DFT results

With PBE, we obtain for cubic SrF2 (Fm-3m) (at 8 GPa) a lowest q = 0 optical phonon frequency ν_opt (minus sign if imaginary) of 249.3 cm-1 and a mean electronic dielectric constant ε_∞ of 2.288. Experimentally, SrF2 (Fm-3m) has an electronic permittivity of 2.07 (on a single crystal).
Calculations on TiNbRu2 (P4/mmm) with PET-MAD-S 1.6 (machine-learned potential) yield a G_Hill of 83.17 GPa, a Hill-averaged Young's modulus of 214.3 GPa, an elastic stiffness c11 of 275.2 GPa, an elastic stiffness c12 of 127.0 GPa, an elastic stiffness c13 of 104.3 GPa and an elastic stiffness c33 of 297.0 GPa.
Calculations on fluorite-type cobalt disilicide with PBE yield an elastic stiffness c44 of 86.42 GPa. In experiments on it, the C44 is 84 GPa (single crystal, 298 K, ultrasonic).
Calculations on YGaAl2O6 (R32) with MACE-MPA-0 (machine-learned potential) yield a cell volume per atom of 10.0 A^3/atom.